DFT results

| compound | space group | system | method | remark | result | measured |
|---|---|---|---|---|---|---|
| Mg2Hg2S3Te | R3m | - | HSE06 | - | formation energy from the elements -0.7 eV per atom | - |
| MoSeTe | Cm | - | LDA | - | formation energy from the elements -0.4 eV per atom | - |
| Cu2HfSSe2 | C2/m | - | r2SCAN | - | threshold energy for strong absorption (10 per micrometer) 1.934 eV; R(589 nm) 34.47 %; index of refraction n for 589 nm light 3.720; imaginary part of the refractive index at 589 nm 0.655; index of refraction n for 193 nm light 2.136; imaginary part of the refractive index at 193 nm 1.620 | - |
| HfV3Pb2C2 | P3m1 | - | PET-OMat-S (machine-learned potential) | - | atomic volume 15 Å3/atom | - |
| monoclinic CBr4 | C2/c | at 2 GPa | PET-OMAD-S+D3(BJ) (machine-learned potential) | without LO-TO splitting | maximum zone-center phonon frequency (no LO-TO splitting) 654 cm⁻¹ | - |
| W2GaC | P6_3/mmc | - | SCAN | - | N(E) within ~0.2 eV of EF 0.466 states/eV per atom | - |
| Pd7Sn | Fm-3m | - | MACE-MPA-0 (machine-learned potential) | - | Hill shear modulus 43.63 GPa; polycrystalline Young's modulus (Hill) 118.9 GPa; elastic stiffness c11 174.6 GPa; elastic stiffness c12 128.9 GPa; elastic stiffness c44 67.18 GPa; Poisson's ratio (Hill) 0.362 | - |
| FePt | R-3m | - | PBEsol | - | net magnetization 1.5 μ_B/atom | FePt (P4/mmm): saturation moment per atom = 1.7 μB (magnetization) |
| Hf2Rh2Zn | Immm | - | r2SCAN | doubtful: two programs disagree under PBEsol | R(589 nm) 48.12 %; index of refraction n for 589 nm light 2.822; imaginary part of the refractive index at 589 nm 2.674 | - |
| orthorhombic ZnSiN2 | Pna21 | - | HSE06 | - | atomic volume 10 Å3/atom | - |
| Ag9Cu | C2/m | uniaxially strained by +1% along [001] | optB88-vdW | - | N(E) within ~0.2 eV of EF 0.242 states/eV per atom | - |
| U2RuGa8 | P4/mmm | uniaxially strained by +0.8% along [001] | LDA | not the ground state | N(E) within ~0.4 eV of EF 1.212 states/eV per atom; spin polarization around the Fermi energy 22.35 % | - |
| Cd2Hg2ZnSe3S2 | Cm | +2% (100) biaxial strain | r2SCAN | - | atomic volume 27 Å3/atom | - |
| Sc2NiAlO6 | R3 | - | PBEsol | - | atomic volume 10 Å3/atom | - |
| Zn2Ge2PAs3 | P1 | - | r2SCAN | - | cell length a 6.840 Å; lattice constant b 6.860 Å; cell length c 7.939 Å; ρ_calc 5.028 g/cm3; mean NN distance 2.379 Å; minimum first-shell coordination distance d_min of As 2.373 Å | - |
| Ag2ZnSiSSe3 | Cm | - | GAM | - | lowest q = 0 optical phonon frequency ν_opt (minus sign if imaginary) 42.17 cm⁻¹ | - |
| Ca4N4ClF | C2 | - | r2SCAN | - | calculated band gap 0.0 eV | - |
| CsCl-type CsBr | Pm-3m | -2.4% (110) biaxial strain | G0W0+BSE | - | refractive index at 589 nm including excitonic effects 1.784 | unstrained CsBr (Pm-3m): refractive index = 1.67 (infrared optical material) |
| C9H9ClO3 | P2_1 | external pressure of 1 GPa | rVV10 | - | atomic volume 9 Å3/atom | C9H9ClO3 (P21) at ambient pressure: volume = 10.29 Å³/atom (122 K, diffraction) |
| ScRh4In3 | R-3m | - | HSE06 | - | bulk elastic modulus 169 GPa | - |
| BaCu2O2 | I4_1/amd | (110) in-plane biaxial strain of +3%, no out-of-plane cell relaxation | r2SCAN | - | mean biaxial stress (tension positive) 4.731 GPa | - |
| Hf2PtGe | P2_1/m | +0.5% (001) biaxial strain | r2SCAN | - | longest Ge–neighbour distance in the first coordination sphere 3.064 Å; lattice strain Δd/d0 of the (001) planes -0.587 % | - |
| Mg2Zn2STe3 | R3m | - | PBEsol | - | formation energy from the elements -0.6 eV per atom | - |
| Fe4Co3Ni | I4/mmm | - | SOGGA11 | - | N(E) within ~0.2 eV of EF 1.168 states/eV per atom; spin polarization around the Fermi energy -73.84 %; largest atomic spin magnetic moment 2.596 μB | - |